herzenbergite (stannous sulfide), (0 1 0) surface, 4.0-Å-thick slab; LDA; theoretical band gap 1.0 eV; vs lab value: bulk SnS (Pnma): band gap = 1.06 eV (single crystal, XPS and inverse photoemission)
(0 0 1) TiGeO4 surface in P-421m, #113, 17.6-Å-thick slab; GGA-PBE; theoretical band gap 1.6 eV
rock-salt thallium monobromide; HSE06@PBE; theoretical band gap 2.5 eV; vs lab value: TlBr (CsCl type, Pm-3m): band gap = 2.7 eV (approximate)
AlGa7C2O8 in P1, #1; HSE06@PBE; theoretical band gap 4.3 eV
NaI in Fm-3m; GGA-PBE; theoretical band gap 3.6 eV; vs lab value: band gap = 5.9 eV (rock salt, mostly low-temperature values)
Zr3SnC4 in P-43m, #215; HSE; theoretical band gap 1.3 eV
(11-20) ordered InP0.5Sb0.5 surface in P3m1, #156, 4.4-Å-thick slab; GGA-PBE; theoretical band gap 1.6 eV
MoSSe in P63mc, #186; PBE+D3(BJ); theoretical band gap 0.7 eV; vs lab value: MoSSe (P3m1): band gap = 1.96 eV (film, 1 layer, 13 K, scanning tunnelling spectroscopy)
ZnGeN2 (zinc germanium dinitride) in R-3m, #166; GGA-PBEsol; theoretical band gap 0.7 eV; vs lab value: ZnGeN2 (Pna21): band gap = 3.2 eV
ordered Ga0.5Al0.5Sb in R3m, #160; HSE06@PBE; theoretical band gap 1.0 eV
YSc5N6 in C2/m, #12; AM05; theoretical band gap 0.0 eV
ordered Ba0.5Sr0.5O, (11-20)-oriented film, film thickness ~8 Å, {110}-oriented with respect to the parent cubic axes, Pb in place of the outermost Ba; HSE06@PBE; theoretical band gap 3.9 eV
InGaAl2N4 in P3m1, (11-20) surface, 4.8 Å film; GGA-PBEsol; theoretical band gap 1.1 eV
Sb2Se2Te in R3m, sheet, 1 layer; PBE+D3(BJ); theoretical band gap 0.8 eV
HfSSe, two-dimensional structure; HSE; theoretical band gap 1.4 eV
TaNbMo2Se8 in Pmm2, #25; GGA-PBE; theoretical band gap 0.0 eV